{"formula": "rhombohedral perovskite LaCoO3", "xc": "MACE-MPA-0 (machine-learned potential)", "V/N [Å3/atom]": 12.0, "observed": "LaCoO3 (Pm-3m): volume 11.15 Å³/atom (diffraction)"}
{"formula": "ordered Sc0.75In0.25N", "sg": "No. 139", "xc": "PBEsol", "V/N [Å3/atom]": 11.5}
{"formula": "Sn2CGe", "sg": "No. 186", "case": "biaxial ε_∥ = -3.6%, (10-10) plane", "xc": "PBEsol", "V/N [Å3/atom]": 20.9}
{"formula": "NaAlI4", "sg": "No. 82", "xc": "r²SCAN+D3(BJ)", "remark": "doubtful: it relaxed to a cell whose proportions differ from the given one's by over 8%", "V/N [Å3/atom]": 44.2, "observed": "NaAlI4 (Pnma): volume 41.29 Å³/atom (diffraction)"}
{"formula": "ilmenite-type ZnTiO3", "sg": "No. 148", "case": "biaxial ε_∥ = -1.2%, (0001) plane", "xc": "PBEsol", "V/N [Å3/atom]": 10.1}
{"formula": "cinnabar-type HgTe", "case": "biaxial ε_∥ = -1%, (11-20) plane", "xc": "r²SCAN", "V/N [Å3/atom]": 32.3, "observed": "unstrained HgTe (F-43m): volume 33.50 Å³/atom (diffraction)"}
{"formula": "SrPbSe2", "sg": "No. 123", "xc": "LDA", "V/N [Å3/atom]": 28.1}
{"formula": "Ca2SnO4", "sg": "No. 62", "xc": "PBEsol", "V/N [Å3/atom]": 15.4, "observed": "Ca2SnO4 (Pbam): volume 13.02 Å³/atom (diffraction)"}
{"formula": "V2MoCr", "sg": "Cmmm", "xc": "HSE06", "V/N [Å3/atom]": 13.0}
{"formula": "BaGa3In", "sg": "No. 107", "xc": "HISS", "V/N [Å3/atom]": 24.3}
{"formula": "NiCu2", "sg": "No. 189", "xc": "PBEsol", "V/N [Å3/atom]": 11.1}
{"formula": "Sn3Ge3S3TeSe2", "sg": "No. 8", "xc": "PBEsol", "V/N [Å3/atom]": 23.6}